PBE predicts that GeSiO<sub>4</sub> [P1] (P1 chemical order, 25% hetero-pairs) has an atomic volume of 16.3 Å³ per atom.

r²SCAN+D3(BJ) gives InPS<sub>2</sub>Te<sub>2</sub> [C2] (under biaxial strain of -3% in the (001) plane, other dimensions fixed) an average electron effective mass of 0.36 m₀.

GW (G₀W₀@PBE) gives Zn<sub>4</sub>S<sub>2</sub>SeTe [P3m1] a calculated min. direct gap of 0.968 eV.

PBEsol gives Li3Sb [Fm-3m] an atomic volume of 17.2 Å³ per atom. In the lab, it shows a volume of 17.75 Å³/atom (diffraction).

RPBE gives a sheet of LaOBiS2 (+1.6% biaxial strain in its plane) an ionization potential of 5.24 eV.

PBE gives LiAu3 [I4/mmm] (+2.25% biaxial strain in the (001) plane, other dimensions held) a mean NN distance of 2.898 Å, a min. Au–1NN distance of 2.898 Å and a maximum first-shell bond length around gold of 2.932 Å.

MACE-MPA-0 (machine-learned potential) gives Bi<sub>2</sub>PbSnO<sub>6</sub> [Pmm2] an atomic volume of 17.6 Å³ per atom.

PBE predicts that HfGeSi<sub>2</sub>O<sub>8</sub> [I-4m2] (biaxial ε<sub>∥</sub> = -1.6%, (001) plane) has an atomic volume of 10.2 Å³ per atom.

LDA predicts that Cd<sub>3</sub>ZnS<sub>4</sub> [P3m1] (biaxial ε<sub>∥</sub> = -1.2%, (0001) plane) has an average electron effective mass of 0.13 m₀.

SevenNet-0 (machine-learned potential) predicts that Zn<sub>2</sub>SSe [R3m] (+1.6% strain along [0001], no Poisson relaxation) has a total energy per atom referenced to zero strain of 1.951 meV atom⁻¹ and a σ (uniaxial, tension positive) of 1.762 GPa.

optB86b-vdW predicts that Zn<sub>3</sub>HgSSe<sub>2</sub>Te [Pm] has a formation energy per atom of -0.47 eV/atom.

PBE predicts that WMoSe4 [P-3m1] has a m<sub>h</sub>* (harmonic average over directions) of 0.970 m₀.

PBEsol gives Ti<sub>3</sub>SSe<sub>5</sub> [P3m1] a DOS within ~0.2 eV of E<sub>F</sub> of 0.297 states/eV per atom.

PET-OMat-S (machine-learned potential) gives Mn3Fe3GaBi [P-6m2] a single-crystal elastic constant C44 of 45.69 GPa, a ν<sub>VRH</sub> of 0.236, an aggregate compressional wave velocity V<sub>P</sub> of 3.576 km/s, a transverse wave speed c<sub>T</sub> in a polycrystalline solid of 2.103 km/s and a Debye characteristic temperature from elastic data of 290.1 K.

PBE gives BaPbTiSnO<sub>6</sub> [F-43m] (+1.2% strain applied along the [001] axis) an atomic volume of 13.6 Å³ per atom.

LDA predicts that Mo<sub>2</sub>SSe<sub>3</sub> [P3m1] (strained +3% in shear between [1-100] and [11-20]) has a m<sub>h</sub>* (harmonic average over directions) of 0.879 m₀, a total energy per atom referenced to zero strain of 4.153 meV atom⁻¹ and a shear stress of 2.341 GPa.

PBE gives Sn<sub>2</sub>Ge<sub>5</sub>C [P3m1] (remark: doubtful: it includes the strain energy of another functional's geometry) a formation energy per atom of 0.48 eV/atom.

PBEsol gives AlAsO4 [I-4] a lowest q = 0 optical phonon frequency ν<sub>opt</sub> (minus sign if imaginary) of 135.3 cm-1, an average high-frequency dielectric constant of 2.439, a static refractive index n(0) averaged over directions of 1.562 and a refractive index difference n<sub>e</sub> − n<sub>o</sub> of 0.010. Measurements on AlAsO4 (trigonal, P3121) find a refractive index of 1.596 (at 589.6 nm).

PBE gives low quartz (SiO<sub>2</sub>) an atomic volume of 13.4 Å³ per atom. As measured, it has a volume of 12.58 Å³/atom (298 K, diffraction).

PBE gives Hf18Co5Sn3Si [Pm] an atomic volume of 19.7 Å³ per atom.

PBE gives ScSi2VO8 [I-4m2] a calculated density of 3.825 g/cm3, a mean NN distance of 1.701 Å, a cell parameter a of 6.418 Å, a c-axis lattice parameter of 5.903 Å and an average of the 8 shortest interatomic distances from the Sc site of 2.182 Å.

SevenNet-l3i5 (machine-learned potential) gives NbP [P6<sub>3</sub>/mmc] a relative energy vs. the I41md polymorph of 357.6 meV atom⁻¹.

r²SCAN+rVV10 gives SnMoSe<sub>4</sub> [P3m1] (at 4 GPa) (remark: doubtful) a DOS within ~0.2 eV of E<sub>F</sub> of 0.203 states/eV per atom.

RPBE gives t-ZrO<sub>2</sub> (-2.4% strain applied along the [001] axis) a total energy per atom referenced to zero strain of 4.867 meV atom⁻¹ and a σ (uniaxial, tension positive) of -5.962 GPa.

PBEsol predicts that Zn<sub>4</sub>SSe<sub>2</sub>Te [Pmm2] (-2% strain applied along the [100] axis) has an average electron effective mass of 0.11 m₀.

PBE predicts that A7 Sb (under biaxial strain of -1.5% in the (0001) plane, other dimensions fixed) has a lowest q = 0 optical phonon frequency ν<sub>opt</sub> (minus sign if imaginary) of 116.0 cm-1.

r2SCAN gives MgFe<sub>10</sub>ZnO<sub>16</sub> [Cm] a calculated gap between occupied and unoccupied bands at the sampled k-points (may overestimate the band gap, reported as 0 below 0.1 eV) of 0.00 eV.

PBE predicts that CdMnO<sub>2</sub> [R-3m] (at 15 GPa) has a cell parameter a of 3.172 Å, a c-axis lattice parameter of 15.60 Å, a calculated density of 7.308 g/cm3, a mean NN distance of 2.209 Å, a min. O–1NN distance of 2.170 Å and a maximum first-shell bond length around oxygen of 2.327 Å.

r2SCAN predicts that CsNO [Amm2] (remark: without LO-TO splitting) has a top zone-centre optical mode of 1484 cm-1.

MACE-MPA-0 (machine-learned potential) gives CdHgSSe [R3m] (-0.5% strain applied along the [0001] axis) an atomic volume of 28.6 Å³ per atom.

PBEsol predicts that IrRh<sub>2</sub>Co<sub>3</sub> [Cm] (strained +4.5% in shear between [010] and [001]) has a net magnetic moment μ of 0.92 Bohr magnetons per atom.

PBE gives C<sub>2</sub>Si [P3m1] a DOS within ~0.4 eV of E<sub>F</sub> of 0.128 states/eV per atom.